First-principles data

| crystal | symmetry | method | result | experiment |
|---|---|---|---|---|
| K2BaGa9 | I-4m2 | PBEsol | formation energy -0.22 eV per atom | - |
| Hf2TaRe | Fm-3m | r2SCAN+rVV10 | formation energy -0.02 eV per atom | - |
| thallium tetrachloroaurate (TlAuCl4) | I41/a | r2SCAN | electronic permittivity 4.64 | - |
| C6H4O4N4 | P-1 | DD-RSH-CAM | computed excess of the least direct gap over the band gap by DD-RSH-CAM 0.18 eV | - |
| KBS2O8 | P4/ncc | r2SCAN | net magnetic moment 0.00 μB per atom | - |
| gallium(II) sulfide (GaS) | R-3m | r2SCAN+rVV10 | volume 21.6 Å³ per atom | GaS (P63/mmc): volume 21.57 Å³/atom (diffraction) |
| Li2MgCd | Fm-3m | r2SCAN | resistivity at 300 K of a square wire 8 nm wide in r2SCAN 17.4 μΩ cm | - |
| potassium hexafluoroarsenate (KAsF6) | P312 | r2SCAN+rVV10 | formation energy -2.65 eV per atom | - |
| La2CdTl | Fm-3m | r2SCAN | net magnetic moment 0.24 μB per atom | - |
| Te2ICl | R3m | vdW-DF-cx | computed least direct gap 0.75 eV | - |
| Cs2PoI6 | Fm-3m | G0W0 with spin-orbit coupling | computed band gap 2.23 eV | - |
| Ta2VSi | I-42m | r2SCAN | formation energy -0.39 eV per atom | - |